C4H14ClErO9 (C2/c): theory against experiment

### Volume
| source | value | notes |
|---|---|---|
| r2SCAN+rVV10 | 9.21 Å³/atom | calculated |
| expt. | 9.67 Å³/atom | 293 K, diffraction |